According to DFT (r2SCAN), Sc7Ir2Se2 (space group Imm2) has a G of 40.8 GPa, an elastic modulus (E) of 107 GPa, a ν of 0.31, a density of 6.37 g/cm³, an incompressibility K of 92.3 GPa and an A_U of 0.37.
According to DFT (r2SCAN), ScMg2Pd2 (space group C2/m) has a G of 31.2 GPa, an elastic modulus (E) of 83.9 GPa, a ν of 0.34, a density of 5.80 g/cm³, an incompressibility K of 88.1 GPa and an A_U of 4.3.
At the DFT (r2SCAN) level, ordered TiSb0.5As0.25P0.25 (space group P-3m1) shows a G of 71.1 GPa, an elastic modulus (E) of 177 GPa, a ν of 0.25, a density of 6.05 g/cm³, an incompressibility K of 116 GPa and an A_U of 0.75.
At the DFT (r2SCAN) level, Zr3TaAl2C2 (space group P3m1) shows a G of 105 GPa, an elastic modulus (E) of 255 GPa, a ν of 0.21, a density of 6.71 g/cm³, an incompressibility K of 147 GPa and an A_U of 0.09.
According to DFT (r2SCAN), Ba2PtIn2 (space group C2/m) has a G of 12.7 GPa, an elastic modulus (E) of 33.7 GPa, a ν of 0.33, a density of 7.06 g/cm³, an incompressibility K of 31.6 GPa and an A_U of 1.5.
According to DFT (r2SCAN), Sr2Ir4GaSn3 (space group P-4m2) has a G of 37.4 GPa, an elastic modulus (E) of 101 GPa, a ν of 0.36, a density of 10.6 g/cm³, an incompressibility K of 117 GPa and an A_U of 0.10.
At the r2SCAN+U level, AgCoF5 (space group C2/c) shows a G of 20.4 GPa, an elastic modulus (E) of 51.2 GPa, a ν of 0.25, a density of 4.55 g/cm³, an incompressibility K of 33.5 GPa and an A_U of 17.
According to r2SCAN+rVV10, Ba3Ta2S8 (space group P2/m) has a G of 20.0 GPa, an elastic modulus (E) of 52.6 GPa, a ν of 0.32, a density of 5.25 g/cm³, an incompressibility K of 47.2 GPa and an A_U of 1.2.
According to DFT (r2SCAN), VFeRhZn (space group F-43m) has a G of 69.7 GPa, an elastic modulus (E) of 185 GPa, a ν of 0.33, a density of 8.93 g/cm³, an incompressibility K of 177 GPa and an A_U of 1.3.
At the DFT (r2SCAN) level, EuFe2Si2 (space group I4/mmm) shows a G of 64.7 GPa, an elastic modulus (E) of 157 GPa, a ν of 0.21, a density of 6.51 g/cm³, an incompressibility K of 90.7 GPa and an A_U of 0.32.
According to DFT (r2SCAN), SmCuSn (space group P6_3/mmc) has a G of 48.7 GPa, an elastic modulus (E) of 121 GPa, a ν of 0.24, a density of 8.06 g/cm³, an incompressibility K of 73.7 GPa and an A_U of 0.46.
According to DFT (r2SCAN), SrNi4Sb2 (space group R-3m) has a G of 26.2 GPa, an elastic modulus (E) of 71.8 GPa, a ν of 0.37, a density of 7.48 g/cm³, an incompressibility K of 90.8 GPa and an A_U of 19.
At the r2SCAN+U level, Sr7Mn4O12 (space group P21/c) shows a G of 51.6 GPa, an elastic modulus (E) of 130 GPa, a ν of 0.26, a density of 5.06 g/cm³, an incompressibility K of 87.8 GPa and an A_U of 0.15.
At the DFT (r2SCAN) level, Zr6Ni2N (space group C2/m) shows a G of 54.1 GPa, an elastic modulus (E) of 142 GPa, a ν of 0.31, a density of 6.96 g/cm³, an incompressibility K of 127 GPa and an A_U of 0.19.
According to DFT (r2SCAN), ZrFe4Si2 (space group Pnnm) has a G of 75.3 GPa, an elastic modulus (E) of 193 GPa, a ν of 0.28, a density of 6.55 g/cm³, an incompressibility K of 148 GPa and an A_U of 0.99. Experimentally, ZrFe4Si2 (P42/mnm) has a density of 6.63 g/cm³.
At the DFT (r2SCAN) level, Zr2NbPd (space group P4/mmm) shows a G of 42.4 GPa, an elastic modulus (E) of 115 GPa, a ν of 0.36, a density of 8.20 g/cm³, an incompressibility K of 136 GPa and an A_U of 0.82.
At the DFT (r2SCAN) level, Ca4Y3ScSe8 (space group R-3m) shows a G of 43.1 GPa, an elastic modulus (E) of 106 GPa, a ν of 0.23, a density of 4.71 g/cm³, an incompressibility K of 66.5 GPa and an A_U of 0.90.
At the DFT (r2SCAN) level, Zr6CoPt2 (space group Amm2) shows a G of 32.2 GPa, an elastic modulus (E) of 89.4 GPa, a ν of 0.39, a density of 9.34 g/cm³, an incompressibility K of 133 GPa and an A_U of 0.13.
At the r2SCAN+rVV10 level, MnMo2Se4S2 (space group Cc) shows a G of 31.0 GPa, an elastic modulus (E) of 76.0 GPa, a ν of 0.23, a density of 5.88 g/cm³, an incompressibility K of 36.3 GPa and an A_U of 4.0.
According to DFT (r2SCAN), YbCN3H3 (space group P6_3/m) has a G of 23.5 GPa, an elastic modulus (E) of 59.1 GPa, a ν of 0.26, a density of 4.74 g/cm³, an incompressibility K of 40.8 GPa and an A_U of 1.9.
According to r2SCAN+rVV10, C7H11KO9S (space group P-1) has a G of 7.9 GPa, an elastic modulus (E) of 21.1 GPa, a ν of 0.33, a density of 1.85 g/cm³, an incompressibility K of 18.6 GPa and an A_U of 1.3.
At the DFT (r2SCAN) level, MgBeSe2 (space group Cm) shows a G of 29.3 GPa, an elastic modulus (E) of 75.9 GPa, a ν of 0.30, a density of 3.71 g/cm³, an incompressibility K of 61.7 GPa and an A_U of 0.68.
According to DFT (r2SCAN), HfPtAl (space group P-62c) has a G of 63.8 GPa, an elastic modulus (E) of 171 GPa, a ν of 0.34, a density of 12.8 g/cm³, an incompressibility K of 175 GPa and an A_U of 2.7.
At the DFT (r2SCAN) level, TiV2Si2 (space group P4/mbm) shows a G of 127 GPa, an elastic modulus (E) of 310 GPa, a ν of 0.22, a density of 5.05 g/cm³, an incompressibility K of 184 GPa and an A_U of 0.05.
At the DFT (r2SCAN) level, phase Pi (Al3Si2O7(OH)3) shows a G of 92.6 GPa, an elastic modulus (E) of 227 GPa, a ν of 0.23, a density of 3.23 g/cm³, an incompressibility K of 135 GPa and an A_U of 0.38. In the lab, Al3Si2O7(OH)3 (phase pi) shows a density of 3.23 g/cm³.
According to DFT (r2SCAN), pyrochlore Er2Ti2O7 has a G of 114 GPa, an elastic modulus (E) of 290 GPa, a ν of 0.27, a density of 7.14 g/cm³, an incompressibility K of 211 GPa and an A_U of 0.03. Measurements on it find a density of 7 g/cm³ and a bulk modulus of 220 GPa (cubic pyrochlore, powder, high-pressure XRD equation of state).
According to DFT (r2SCAN), Sr3Pd2P3 (space group Cmcm) has a G of 39.7 GPa, an elastic modulus (E) of 99.6 GPa, a ν of 0.26, a density of 5.19 g/cm³, an incompressibility K of 67.9 GPa and an A_U of 0.11.
According to DFT (r2SCAN), MgRuO4 (space group P2/c) has a G of 67.0 GPa, an elastic modulus (E) of 174 GPa, a ν of 0.30, a density of 4.89 g/cm³, an incompressibility K of 144 GPa and an A_U of 0.60.
According to DFT (r2SCAN), ordered CaMg0.5Zn1.5Sn2 (space group P-4m2) has a G of 23.9 GPa, an elastic modulus (E) of 62.4 GPa, a ν of 0.30, a density of 5.35 g/cm³, an incompressibility K of 53.0 GPa and an A_U of 0.60.
At the DFT (r2SCAN) level, Sc8Ru2In (space group Imm2) shows a G of 28.7 GPa, an elastic modulus (E) of 76.9 GPa, a ν of 0.34, a density of 4.78 g/cm³, an incompressibility K of 81.0 GPa and an A_U of 0.73.
According to DFT (r2SCAN), Y3MgRh4 (space group R-3m) has a G of 44.5 GPa, an elastic modulus (E) of 119 GPa, a ν of 0.33, a density of 7.80 g/cm³, an incompressibility K of 117 GPa and an A_U of 0.02.
At the r2SCAN+rVV10 level, InTa3Se6 (space group P6_3/mcm) shows a G of 26.3 GPa, an elastic modulus (E) of 62.1 GPa, a ν of 0.18, a density of 7.56 g/cm³, an incompressibility K of 20.8 GPa and an A_U of 4.3.